trigonal ordered MoS1.5Se0.5 (space group No. 156) by LAK => computed widest gap in the density of states around E_F 0.871 eV, computed energy gap between occupied and unoccupied states 0.871 eV; vs experimental value: MoS1.5Se0.5 (alloy, P63/mmc): optical gap 1.79 eV (1 layer, photoluminescence)
alpha-GeSe (space group No. 62), neutral Se-site vacancy (V_Se), 32-atom cell by LDA => computed widest gap in the density of states around E_F 0.509 eV, computed energy gap between occupied and unoccupied states 0.509 eV; vs experimental value: undoped GeSe (orthorhombic, Pnma): band gap 1.16 eV
Mg2SnGeO6 (space group R3) by HSE03 => computed widest gap in the density of states around E_F 4.345 eV, computed energy gap between occupied and unoccupied states 4.345 eV
orthorhombic SiSe2 (space group No. 72), substitutional B on the Si site (B_Si), 25% B by PBE+D3(BJ) => computed widest gap in the density of states around E_F 1.012 eV, computed energy gap between occupied and unoccupied states 0.000 eV; vs experimental value: undoped SiSe2 (phase not stated): band gap 2.4 eV
Cd2SSe (space group P1), P substituting for S (site 1 of 3), 1 in 6 by HSE06+D3(BJ) => computed widest gap in the density of states around E_F 1.570 eV, computed energy gap between occupied and unoccupied states 0.000 eV
rhombohedral Sc5Al2N7 (scandium aluminum nitride) (space group No. 166) by r²SCAN => computed widest gap in the density of states around E_F 0.697 eV, computed energy gap between occupied and unoccupied states 0.697 eV
trigonal Ga5AlN6 (gallium aluminum nitride) (space group No. 157) by r²SCAN => computed widest gap in the density of states around E_F 2.718 eV, computed energy gap between occupied and unoccupied states 2.718 eV
tetragonal ordered Hf0.25Zr0.75O2 (space group No. 121), substitutional Nb on the Zr site (Nb_Zr) (site 1 of 2), 1 in 12 by GGA-PBEsol => computed widest gap in the density of states around E_F 3.453 eV, computed energy gap between occupied and unoccupied states 0.000 eV
monoclinic Ga2AlAs3 (gallium aluminum arsenide) (space group No. 8) by HSE06@PBE => computed widest gap in the density of states around E_F 1.863 eV, computed energy gap between occupied and unoccupied states 1.863 eV
trigonal ordered MoSe1.5Te0.5 (space group No. 156) by HSE => computed widest gap in the density of states around E_F 0.775 eV, computed energy gap between occupied and unoccupied states 0.775 eV; vs experimental value: MoSe1.5Te0.5 (alloy, P63/mmc): optical gap 1.42 eV (1 layer, photoluminescence peak)
rhombohedral ordered Ga0.75Al0.25P0.75As0.25 (space group No. 160), neutral Ga-site vacancy (V_Ga) (site 3 of 3), 32-atom cell by revPBE => computed widest gap in the density of states around E_F 1.100 eV, computed energy gap between occupied and unoccupied states 0.000 eV
orthorhombic ordered Si0.5Ge0.25Sn0.25 (space group No. 25), neutral Sn-on-Si antisite (Sn_Si) (next to 2 Si and 2 Sn), under +2% of biaxial strain in the (001) plane ({001} on the underlying tetragonal axes), 32-atom cell by PBE0 => computed widest gap in the density of states around E_F 1.232 eV, computed energy gap between occupied and unoccupied states 1.232 eV
Al2O3 (space group R3m), Zn substituting for Al (5-fold site), 1 in 14 by r²SCAN => computed widest gap in the density of states around E_F 4.507 eV, computed energy gap between occupied and unoccupied states 0.000 eV; vs experimental value: undoped Al2O3 (sapphire, R-3c): band gap 9.0 eV (300 K)
Li2InAlS4 (space group I-4), neutral Li vacancy (site 2 of 2), 32-atom cell by GGA-PBE => computed widest gap in the density of states around E_F 2.776 eV, computed energy gap between occupied and unoccupied states 0.000 eV
monoclinic Ga7P6As (space group No. 8), substitutional Ge on the Ga site (Ge_Ga) (site 2 of 4), 1 in 14 by SCAN => computed widest gap in the density of states around E_F 1.064 eV, computed energy gap between occupied and unoccupied states 0.000 eV
HfTiZr2O8 (space group I-42m) by LDA => computed widest gap in the density of states around E_F 3.359 eV, computed energy gap between occupied and unoccupied states 3.359 eV